Simulation summary

galena (PbS), under biaxial strain of -0.5% in the (001) plane by GGA-PBE (remark: without LO-TO splitting) -> highest zone-center phonon 62 cm⁻¹; vs measured: unstrained PbS (Fm-3m): highest zone-centre phonon = 65.04 cm⁻¹ (300 K, zone-centre TO phonon)
δ′-NbN (P63/mmc), +2% uniaxial strain along [0001] by GGA-PBEsol (remark: without LO-TO splitting) -> highest zone-center phonon 641 cm⁻¹
2H-InCuO2, +1.2% shear, axes [11-20] and [0001] by r²SCAN (remark: without LO-TO splitting) -> highest zone-center phonon 723 cm⁻¹; vs measured: unstrained InCuO2 (3-layer polytype, R-3m): highest zone-centre phonon = 678 cm⁻¹ (powder, Raman)
Sn3La2Na2O10 (I4/mmm, no. 139) by GGA-PBEsol (remark: without LO-TO splitting) -> highest zone-center phonon 791 cm⁻¹
In2TeSe, isolated sheet, isotropic in-plane strain of +1% by GGA-PBE (remark: without LO-TO splitting) -> highest zone-center phonon 198 cm⁻¹
In3PAsSb (Imm2, no. 44) by PET-OMAD-S+D3(BJ) (machine-learned potential) (remark: without LO-TO splitting) -> highest zone-center phonon 302 cm⁻¹
GeSi3 (R3m) by PET-OMAD-S (machine-learned potential) (remark: without LO-TO splitting) -> highest zone-center phonon 488 cm⁻¹; vs measured: Si0.75Ge0.25 (diamond-type random alloy, Fd-3m): highest zone-centre phonon = 502 cm⁻¹ (film, 300 K, Raman scattering)
NbSe2, isolated sheet, isotropic in-plane strain of +0.75% by GGA-PBE (remark: without LO-TO splitting) -> highest zone-center phonon 280 cm⁻¹
ZrSi5N8 (I-4) by PET-MAD-S 1.6 (machine-learned potential) (remark: without LO-TO splitting) -> highest zone-center phonon 990 cm⁻¹
Sn6In2CoAu (C2, no. 5) by PET-OMat-S (machine-learned potential) (remark: without LO-TO splitting) -> highest zone-center phonon 190 cm⁻¹
fluorite CdF2 (Fm-3m, no. 225) by GGA-PBEsol (remark: without LO-TO splitting) -> highest zone-center phonon 303 cm⁻¹; vs measured: highest zone-centre phonon = 315 cm⁻¹ (300 K, Raman scattering)
Al2O3 (R3m), -3% biaxial strain in the (0001) plane by rigid-ion Morse (force field) (remark: without LO-TO splitting) -> highest zone-center phonon 903 cm⁻¹; vs measured: unstrained Al2O3 (corundum, R-3c): highest zone-centre phonon = 751 cm⁻¹ (ceramic, Raman backscattering)